rhombohedral Ra₅Sb₄Te₃ in No. 166
functional: r2SCAN+rVV10
density: 6.49 g/cm³
energy above competing phases: 50 meV/atom
cohesive energy: 3.61 eV/atom
states at Fermi level: 0.08 per eV per atom

monoclinic Na₈Ta₉N₁₈ in No. 12
functional: DFT (r2SCAN)
formation energy: -1.1 eV per atom

(0001)-oriented rhombohedral Ta₆Au₅C₄ surface in No. 166
functional: DFT (r2SCAN)
remark: on (0001), next to Au
barrier to splitting adsorbed H2O in r2SCAN: 1.60 eV
barrier to splitting gaseous H2O in r2SCAN: 1.31 eV
energy of H2O's fragments side by side in r2SCAN: 0.80 eV
transition-state energy for splitting H2O in r2SCAN: 1.31 eV

(103)-oriented tetragonal Ta₂Co₂GaSb surface in No. 122, no spin
functional: r2SCAN+rVV10
surface energy: 2.8 J/m²

trigonal KNaNb₂Te₄ in No. 164
functional: hybrid DFT (HSE06)
calculated least direct gap: 1.12 eV
calculated band gap with spin-orbit coupling: 0.88 eV

SrIr2B2 in Fddd
functional: DFT (r2SCAN)
volume: 15 Å³ per atom
expt.: volume = 15.19 Å³/atom (diffraction)

monoclinic TlAlS₂ in No. 15
functional: DFT (r2SCAN)
static permittivity that screens a point charge: 28.9

tetragonal Hf₄TaN₅ in No. 139, neutral nitrogen vacancy defect (VN), N-rich
functional: DFT (r2SCAN)
formation energy: 0.8 eV

rhombohedral Mn₆Ni₅CuAl₄ in No. 160
functional: DFT (r2SCAN)
calculated band gap: 0.0 eV

monoclinic TlMg₁₅ScSi₇O₃₂ in No. 8
functional: r2SCAN0
volume: 10 Å³ per atom

(0001)-oriented rhombohedral CeMgZr₃N₆ surface in No. 160
functional: DFT (r2SCAN)
surface energy: 0.8 J/m²

trigonal ThCdAs₂ in No. 156
functional: r2SCAN+rVV10
density: 7.29 g/cm³
energy above competing phases: 130 meV/atom
cohesive energy: 4.30 eV/atom

trigonal Ba₁₂Zr₉Mo₂O₃₆ in No. 164
functional: r2SCAN (on a learned potential's structures, which DFT didn't relax again where its forces were small, with any size correction from that potential's own relaxations)
migration barrier for interstitial Cu along the easiest path: 2.30 eV

hexagonal ZnMoN₂ in No. 186, hydrogen interstitial defect (Hᵢ)
functional: DFT (r2SCAN)
remark: may include the filling of a band
binding energy of one added H atom: -1.54 eV

rhombohedral Ti₂NbCd₂N₂ in No. 160
functional: DFT (r2SCAN)
magnetic moment: 0.0 μB per atom

(111)-oriented orthorhombic SrCu₂ZnSe₃ surface in No. 62
functional: DFT (r2SCAN)
ionization energy: 4.4 eV